{"compound": "C₅Hf₂MoTi₂", "space_group": "R-3m", "system": "neutral B interstitial (Bᵢ), 40-atom cell, from the pure elements", "method": "hybrid DFT (HSE06)", "remark": "doubtful: it includes the strain energy of another functional's geometry", "formation enthalpy [eV]": 2.32}
{"compound": "CoGe", "space_group": "R-3m", "lab value": "CoGe (P213): band gap = 0 eV (metallic, no gap)", "method": "hybrid DFT (HSE06)", "theoretical energy band gap [eV]": 0.00}
{"compound": "rock-salt CeSb(001) surface", "system": "9.4 Å film", "method": "optPBE-vdW", "total magnetic moment per atom [μB/atom]": 0.45}
{"compound": "Ta", "space_group": "Im-3m", "system": "substitutional Sc atom (Sc_{Ta}), 1 in 32", "method": "r²SCAN+SOC", "remark": "doubtful: it includes the strain energy of another functional's geometry", "energy of substitution [eV]": 0.87}
{"compound": "Ba₃Cl₄EuH₄", "space_group": "I4mm", "method": "DFT (r2SCAN)", "bulk modulus B_0 [GPa]": 37}
{"compound": "GaInO₃ II", "system": "B dopant on a Ga site (B_{Ga}), 1 in 6", "lab value": "undoped GaInO3 (β-Ga2O3 type, C2/m): band gap = 3.3 eV (approximate)", "method": "GW (G0W0 from r²SCAN)", "remark": "doubtful", "theoretical largest eigenvalue gap in the neighborhood of the Fermi level [eV]": 2.680}
{"compound": "CsCu₃S₂", "space_group": "P-3m1", "system": "Se dopant on a S site (Se_{S}), 1 in 12", "method": "DFT (r2SCAN)", "theoretical largest eigenvalue gap in the neighborhood of the Fermi level [eV]": 1.770, "theoretical energy gap between occupied and unoccupied states [eV]": 1.770}
{"compound": "CaNi₄O₈", "space_group": "R-3m", "system": "S dopant on an O site (S_{O}) (site 1 of 2), 1 in 16", "method": "r²SCAN+rVV10", "total spin moment m_s of the cell [Bohr magnetons]": 3.996, "maximum local spin moment [Bohr magnetons]": 1.692}